Simulation summary

[HSEsol] Rh2CuGe (Fm-3m): computed band gap = 0.00 eV
[PET-OMat-S (machine-learned potential)] Ge2SSe3 (C2): lowest optical phonon at the zone centre (negative if imaginary) = 45.30 cm⁻¹, mean lattice thermal conductivity at 300 K = 2.594 W/(m K), mean lattice thermal conductivity at 300 K with a single isotope of each element = 2.651 W/(m K)
[sX-LDA] Cu2O2Sr (I41/amd): computed smallest direct gap = 3.535 eV [expt.: band gap 3.2 eV (p-type)]
[PET-MAD-S 1.6 (machine-learned potential)] CaGeZn (P4/nmm): shear modulus (Hill average) = 35.35 GPa, Young's modulus (Hill average) = 87.59 GPa, elastic constant C11 = 106.2 GPa, elastic constant C12 = 25.77 GPa, elastic constant C13 = 37.78 GPa, elastic constant C33 = 88.67 GPa
[HSE12s+SOC] BaCu2Rh (R3m): density of states within about 0.2 eV of the Fermi level = 0.371 states/eV per atom, mean Fermi velocity = 6.665 10⁵ m/s
[TM] trigonal BaSi2 (P-3m1): volume = 24.4 Å³ per atom [expt.: volume 25.20 Å³/atom (diffraction)]
[LDA (VWN)] N4YZr3 (Cmmm): density of states within about 0.2 eV of the Fermi level = 0.280 states/eV per atom
[r²SCAN] Li3MoO3F3 (R3), +2% biaxial strain in the (0001) plane: volume = 10.5 Å³ per atom
[r2SCAN+SOC] PrInSe2 (Amm2): net moment = 0.53 μB per atom
[HSE06+D3(BJ)] HfSnS2Se2 (Cm) (remark: without LO-TO splitting): top optical phonon = 330 cm⁻¹
[LDA] Mg3RhCu2 (P4/mmm): elastic constant C33 = 116.2 GPa, elastic constant C44 = 72.82 GPa, Poisson's ratio (Hill average) = 0.310, longitudinal speed of sound in a polycrystal = 5.154 km/s, transverse speed of sound in a polycrystal = 2.705 km/s, elastic Debye temperature = 370.7 K
[PBEsol] CdF2 (Pnma): computed band gap = 2.83 eV [expt.: CdF2 (cubic fluorite, Fm-3m): band gap 8.0 eV]